Calculated properties

Formula & Space group & System & Theory & Calculated E$_g$ [eV] & measured \\
\hline
MgNb$_2$O$_6$ & No. 38 & with the lattice vectors of MgV$_2$O$_6$ & r²SCAN & 3.55 & unstrained MgNb2O6 (Pbcn): optical gap = 4.2 eV (single crystal, 15 K, optical absorption edge) \\
AgZnAlS$_3$ & No. 8 & - & sX-LDA & 2.12 & - \\
Cu$_2$CdSiSe$_4$ & No. 31 & uniaxial strain ∥ [010]: +3% & M08-SO & 3.69 & - \\
Mg2Cd2Hg2Te3S3 & C2 & - & HSEsol & 1.50 & - \\
YRuSi & No. 129 & with the lattice vectors of YNiSi & r²SCAN & 0.00 & - \\
Pt$_2$Au$_3$ & No. 166 & biaxially strained by -2% in the (0001) plane & HSE06 & 0.00 & - \\
Sr$_2$RhZn & No. 38 & - & r²SCAN & 0.00 & - \\
Sc$_2$H$_2$IBr$_3$ & No. 156 & - & HSE06+D3 & 3.10 & - \\
BaSrAu4Ag2Zn4 & C2/m & - & BEEF-vdW & 0.00 & - \\
ordered TiGe$_{0.5}$Si$_{0.5}$ & No. 38 & - & HSE06 & 0.00 & - \\
2H-WSe$_2$ & No. 194 & under 1.5 GPa & HSE06+D3(BJ) & 1.37 & WSe2 (P63/mmc) at ambient pressure: band gap = 1.2 eV (indirect) \\
B3PAsSb & Cm & -0.8% uniaxial strain along [100] & HSE06 & 1.34 & - \\
MoB3 & R-3m & - & HSE06 & 0.00 & - \\
NiPtCu$_8$ & No. 83 & - & r²SCAN & 0.00 & - \\
C & No. 227 & (110) in-plane biaxial strain of +2.4%, no out-of-plane cell relaxation & PBEsol & 3.75 & unstrained C (diamond II, Fd-3m): band gap = 5.47 eV \\
MgLaScIn & No. 44 & - & HSE06 & 0.00 & - \\